Simulation summary

LaYO$_{2}$Te (space group I4mm), -0.8% (001) biaxial strain; r²SCANh; computed lowest direct bandgap 3.292 eV
Sc$_{7}$Ni$_{2}$Te$_{2}$ (space group Imm2), -1.5% strain applied along the [100] axis; r²SCAN+rVV10; electronic DOS in a window of about ±0.4 eV centered on the Fermi energy 0.816 states/eV per atom; ΔE vs. the undeformed cell 1.555 meV atom⁻¹; axial stress under uniaxial loading (tensile positive) -1.614 GPa
Sr$_{2}$Ge$_{3}$Se$_{8}$ (space group C2/m), P = 4 GPa; HSEsol; computed bandgap energy 0.4 eV
Fe$_{2}$Mo (space group P6$_{3}$/mmc), -0.75% (11$\bar{2}$0) biaxial strain; DFT-PBEsol; electronic DOS in a window of about ±0.4 eV centered on the Fermi energy 1.239 states/eV per atom; degree of spin polarisation around E$_{F}$ 9.17 %; largest single-site spin moment (m$_{max}$) 1.006 Bohr magnetons; ΔE vs. the undeformed cell 2.292 meV atom⁻¹; average in-plane stress (tensile positive) -3.910 GPa
Na$_{2}$AgCoCl$_{6}$ (space group P$\bar{3}$m1); WC (remark: doubtful: it includes the strain energy of another functional's geometry); E$_{f}$ -1.0 eV atom⁻¹
CrRu$_{2}$Ni$_{9}$ (space group P4/mmm); DFT-PBEsol; electronic DOS in a window of about ±0.4 eV centered on the Fermi energy 1.670 states/eV per atom; degree of spin polarisation around E$_{F}$ 12.49 %; G$_{H}$ 108.8 GPa; polycrystalline Young's modulus (Hill) 284.0 GPa; elastic constant C$_{11}$ 333.0 GPa; elastic constant C$_{12}$ 201.3 GPa
wurtzite zinc sulphide, +1.2% shear, axes [1$\bar{1}$00] and [11$\bar{2}$0]; DFT-r2SCAN; reciprocal of the direction-averaged inverse hole effective mass 0.447 m_e; ΔE vs. the undeformed cell 0.267 meV atom⁻¹; τ 0.391 GPa; vs lab value: unstrained ZnS (P63mc): hole mass 1.4 m_e (along c, top)
Ba$_{2}$GaO$_{3}$Br (space group P4/nmm), P = 6 GPa; DFT-PBEsol; reciprocal of the direction-averaged inverse hole effective mass 2.181 m_e